{"formula": "Cu2ZnSiO4", "sg": "P-3m1, trigonal", "xc": "DFT (PBE)", "density of states within about 0.2 eV of the Fermi level [states/eV per atom]": 0.328, "spin polarisation near the Fermi level [%]": -26.00, "largest spin moment on one atom [μB]": 0.109}
{"formula": "La2TiScO6", "sg": "R-3", "xc": "DFT (PBEsol)", "remark": "doubtful", "density of states within about 0.2 eV of the Fermi level [states/eV per atom]": 0.257, "spin polarisation near the Fermi level [%]": 94.60}
{"formula": "hcp gold", "case": "starting from hexagonal close packing", "xc": "PBE+D3(BJ)+SOC", "density of states within about 0.2 eV of the Fermi level [states/eV per atom]": 0.311, "mean Fermi velocity [10⁵ m/s]": 12.22}
{"formula": "VZrS4", "case": "nanosheet", "xc": "revPBE", "density of states within about 0.2 eV of the Fermi level [states/eV per atom]": 0.491, "spin polarisation near the Fermi level [%]": 86.16, "largest spin moment on one atom [μB]": 0.951}
{"formula": "RuCoAl2", "sg": "Fm-3m", "xc": "DFT (PBE)", "density of states within about 0.2 eV of the Fermi level [states/eV per atom]": 0.516, "mean Fermi velocity [10⁵ m/s]": 4.677}
{"formula": "Hf2TiSe4Te2", "sg": "P3m1, trigonal", "case": "biaxial ε∥ = +2.4%, (0001) plane", "xc": "DFT-LDA", "remark": "doubtful", "density of states within about 0.2 eV of the Fermi level [states/eV per atom]": 0.191}
{"formula": "RuRhCo2", "sg": "C2/m, monoclinic", "case": "biaxial ε∥ = +1%, (100) plane", "xc": "DFT (PBE)", "density of states within about 0.2 eV of the Fermi level [states/eV per atom]": 1.557, "mean Fermi velocity [10⁵ m/s]": 2.908, "spin polarisation near the Fermi level [%]": -14.92, "largest spin moment on one atom [μB]": 1.431, "energy relative to the unstrained cell [meV/atom]": 3.690, "mean in-plane stress, positive in tension [GPa]": 4.829}
{"formula": "tin", "sg": "P6_3/mmc, hexagonal", "xc": "LAK", "remark": "doubtful", "density of states within about 0.2 eV of the Fermi level [states/eV per atom]": 0.025}
{"formula": "ScPb2PS6", "sg": "Fm-3m, cubic", "xc": "DFT (PBEsol)", "density of states within about 0.2 eV of the Fermi level [states/eV per atom]": 0.456}
{"formula": "Cu2Mn2PAs", "sg": "P4mm, tetragonal", "xc": "DFT-LDA", "density of states within about 0.2 eV of the Fermi level [states/eV per atom]": 0.390, "largest spin moment on one atom [μB]": 2.523}
{"formula": "Ag2InTaO5", "sg": "P4mm, tetragonal", "case": "P = 10 GPa", "xc": "SCAN", "density of states within about 0.2 eV of the Fermi level [states/eV per atom]": 0.029}
{"formula": "PtMn", "sg": "P4/mmm, tetragonal", "xc": "DFT-LDA", "remark": "not the ground state", "density of states within about 0.2 eV of the Fermi level [states/eV per atom]": 0.582, "mean Fermi velocity [10⁵ m/s]": 4.553, "spin polarisation near the Fermi level [%]": -17.83, "largest spin moment on one atom [μB]": 3.658, "experiment": "ordered moment 4.3 μB (for Mn, at room temperature)"}